DFT results

wurtzite ZnS [P6₃mc], biaxially strained by -0.5% in the (0001) plane by DFT-PBE → computed smallest direct gap 2.086 eV [experimental value: unstrained ZnS (2H, P63mc): band gap 3.91 eV (2 K, gap at Gamma)]
monoclinic SnSi₅Ge₆ [Cm] by WC → computed smallest direct gap 0.355 eV
wurtzite CdTe [P6₃mc], biaxially strained by +3% in the (0001) plane by HSE06@PBE → computed smallest direct gap 1.090 eV [experimental value: CdTe (wurtzite, P63mc): band gap 1.53 eV (nanostructure, micro-photoluminescence)]
WMoS2Se2 [P-6m2], at 8 GPa by optB88-vdW → computed smallest direct gap 0.757 eV [experimental value: WMoS2Se2 (alloy, P63/mmc): optical gap 1.74 eV (nanostructure, UV-Vis absorbance)]
Pb2AlTaO6 [P4/mmm] by r²SCAN+rVV10 → computed smallest direct gap 1.827 eV
tetragonal SnZrPb₂O₆ [P4/mmm] by B3LYP → computed smallest direct gap 4.076 eV
hexagonal SnO₂ [P6₃mc], biaxially strained by +4.5% in the (0001) plane by GW (G₀W₀@PBE) → computed smallest direct gap 1.077 eV [experimental value: unstrained SnO2 (rutile, P42/mnm): band gap 3.6 eV (direct, low temperature)]
Ti4N4SO [Cm] by DFT-r2SCAN → computed smallest direct gap 2.290 eV
rhombohedral BiSbSe₂Te [R3m] by HSE06@PBE → computed smallest direct gap 0.704 eV [experimental value: BiSbSe2Te (tetradymite solid solution, R-3m): band gap 0.3 eV (77 K, scanning tunneling spectroscopy)]
rhombohedral Al₂LuLaO₆ [R32] by HSE06@PBE (remark: doubtful) → computed smallest direct gap 7.126 eV
zinc-blende GaP [F-43m] by DFT-PBEsol → computed smallest direct gap 1.820 eV [experimental value: smallest direct gap 2.88 eV (0 K, optical absorption)]
bulk Janus 3R-MoSSe by HSE06@PBE → computed smallest direct gap 2.198 eV
monoclinic Ge₃Sb₂S₃Te₃ [Cm], biaxially strained by -1.5% in the (100) plane by DFT-PBEsol (remark: doubtful: the gap is so narrow that the bands may be crossed or inverted) → computed smallest direct gap 0.217 eV
HfTiZr2O8 [I-42m], -0.75% biaxial strain in the (110) plane by DFT-PBEsol → computed smallest direct gap 3.498 eV
CdZnS2 [P3m1] by GW (G₀W₀@PBE) → computed smallest direct gap 2.416 eV
orthorhombic CaTiO3 [Pnma], -0.5% uniaxial strain along [001] by r²SCAN0 → computed smallest direct gap 4.978 eV [experimental value: unstrained CaTiO3 (orthorhombic perovskite, Pnma): smallest direct gap 3.5 eV (Gamma-Gamma, approximate)]
orthorhombic InSc₆YN₈ [Cmmm], biaxially strained by +4.5% in the (001) plane by DFT-HSE06 → computed smallest direct gap 1.331 eV
trigonal TiHfSe₄ [P-3m1], +1% [11-20] uniaxial strain by r²SCAN+D3(BJ) (remark: doubtful: the gap is so narrow that the bands may be crossed or inverted) → computed smallest direct gap 0.309 eV
orthorhombic Al₂Ga₂AsN₃ [Fmm2] by HSE06@PBE → computed smallest direct gap 1.631 eV
rhombohedral Al₂PAs [R3m], -1.5% [1-100] uniaxial strain by HSE06@PBE → computed smallest direct gap 2.932 eV
rhombohedral AlGaIn₂O₆ [R3] by HSE03 → computed smallest direct gap 3.751 eV
tetragonal HfSiO₄ [P-42₁m], under 5 GPa by DFT-HSE06 → computed smallest direct gap 4.875 eV
trigonal Pd₃P₂S₈ [P-3m1] by HSE06@PBE → computed smallest direct gap 2.732 eV
orthorhombic Ga₄As₃Sb [Pmm2] by DFT-HSE06 → computed smallest direct gap 0.890 eV [experimental value: GaAs0.75Sb0.25 (alloy, F-43m): band gap 1.08 eV (film, 300 K, photoemission)]
trigonal SnGeSSe₃ [P3m1], +1% [1-100] uniaxial strain by DFT-HSE06 → computed smallest direct gap 1.149 eV
tetragonal AlCuSiSe₄ [I-4], biaxially strained by -1.5% in the (001) plane by DFT-PBE → computed smallest direct gap 1.698 eV
tetragonal NbN [I4₁md] by DFT-r2SCAN → computed smallest direct gap 0.802 eV
monoclinic Ga₂InBN₄ [Cm], under 20 GPa by PBE+D3(BJ) → computed smallest direct gap 1.236 eV
Cd3SeTe2 [Imm2], +1.5% biaxial strain in the (001) plane by HSE06@PBE → computed smallest direct gap 1.271 eV
orthorhombic TiHf₃O₈ [Immm], under uniaxial strain of +3% in the [100] direction, other dimensions fixed by DFT-PBEsol → computed smallest direct gap 2.421 eV
trigonal MgPb₂F₆ [P-3m1] by LDA (VWN) → computed smallest direct gap 4.638 eV
tetragonal CaLiSb [P4/nmm], biaxially strained by +3% in the (001) plane by DFT-PBEsol → computed smallest direct gap 0.820 eV